First-principles data

Crystal  Symmetry  Case  Method  Remark  Result  measured
WHfSTe3  -  sheet  HSE06  -  theoretical Eg 0.0 eV  -
K₂As₂SnS₆  P3̄  in the Tl₂As₂SnS₆ lattice  r²SCAN  -  theoretical Eg 1.6 eV  unstrained K2As2SnS6 (P-3): band gap 1.89 eV (powder, diffuse reflectance)
SrZnTe₂  P3m1  under 0.5 GPa  HSE06@PBE  -  theoretical Eg 1.4 eV  -
WTiTe₄  -  two-dimensional crystal  PBE  -  work function 4.9 eV  -
In2O3  Pbcn  -3.6% uniaxial strain along [001]  PBEsol  -  energy difference ΔE with respect to the unstrained lattice 10.17 meV atom⁻¹; uniaxial normal stress (compression negative) -7.034 GPa  -
Cd₂ZnTe₃  I4̄m2  -  AM05  -  average volume per atom 33 Å³ per atom  -
NbCu  P6̄m2  -  MACE-MPA-0 (machine-learned potential)  -  average volume per atom 16 Å³ per atom  -
TiAsCl  P3m1  (0001) in-plane biaxial strain of +3%  GW (G0W0@PBE)  -  theoretical Eg^dir 1.591 eV  -
Ta₅P₆  P6₃/mcm  -  PBE  -  cell parameter a 6.046 angstrom; c lattice constant 11.77 angstrom; density 9.725 g cm⁻³; average nearest-neighbor distance 2.510 angstrom; shortest Ta–neighbor distance in the first coordination shell 2.508 angstrom; longest Ta–neighbour distance in the first coordination sphere 2.592 angstrom  -
MgAl3  Cmmm  -3% biaxial strain in the (001) plane  PBE  doubtful  energy difference ΔE with respect to the unstrained lattice 13.46 meV atom⁻¹  -
L21 Ni₂MnGa  -  -  r²SCAN  -  net spin moment 1.2 μ_B/atom  saturation moment per atom 1.05 μB
monoclinic BaBiO₃  C2/m  -  r²SCAN  -  average volume per atom 17 Å³ per atom  volume 16.42 Å³/atom (diffraction)
cubic perovskite PbZrO₃  -  -  LDA+U  -  theoretical Eg^dir 2.353 eV  -
cubic double perovskite Sr₂CrReO₆  -  (001) in-plane biaxial strain of +1%  PBE  doubtful  density 6.852 g cm⁻³; average nearest-neighbor distance 2.133 angstrom; shortest Sr–neighbor distance in the first coordination shell 2.787 angstrom; longest Sr–neighbour distance in the first coordination sphere 2.810 angstrom; strain perpendicular to the (001) plane -0.704 %  -
Fe₃PtNi₈  Pmmm  -  PBEsol  -  formation energy per atom -0.1 eV/atom  -
Ti₃Co₃Ge₂Si  P6̄  -  SevenNet-0 (machine-learned potential)  -  lowest optical phonon frequency at Γ (imaginary shown as negative) 90.38 cm^-1  -